Simulation summary

Crystal  Symmetry  System  Method  Volume [Å³ per atom]  expt.
orthorhombic Zn3Al2Ge3N8  Cmm2  -  GGA-PBEsol  11.3  -
tetragonal MnCo7  P4/mmm  under uniaxial strain of +1.5% in the [100] direction  MEAM (force field)  11.2  -
hexagonal CaFCl  P6_3/mmc  biaxial ε∥ = +1%, (11-20) plane  PBE+D3(BJ)  18.4  unstrained CaFCl (P4/nmm): volume = 17.23 Å³/atom (diffraction)
rhombohedral TiSiC2  R3m  under uniaxial strain of -0.8% in the [0001] direction  GGA-PBE  11.8  -
orthorhombic Al3PAs2  Imm2  -  GGA-PBE  22.6  -
Ti2V2Si3Ge  Pmm2  +3% uniaxial strain along [001]  PET-MAD-S 1.6 (machine-learned potential)  14.4  -
B20 osmium monosilicide  -  -  AM05  13.3  volume = 13.22 Å³/atom (diffraction)
tetragonal BaSrZr2O6  P4/mmm  -  rSCAN  14.5  -
rhombohedral Cd2SeTe  R3m  -  PET-OMat-S (machine-learned potential)  33.1  -
PbMn5SeTe5  P3m1  -  GGA-PBE  33.1  -
ZrCl4  P2/c  -  PET-OMAD-S+D3(BJ) (machine-learned potential)  25.6  volume = 27.82 Å³/atom (diffraction)
tetragonal Mg5LaY4  P4/mmm  under uniaxial strain of -1.5% in the [100] direction  GGA-PBE  28.1  -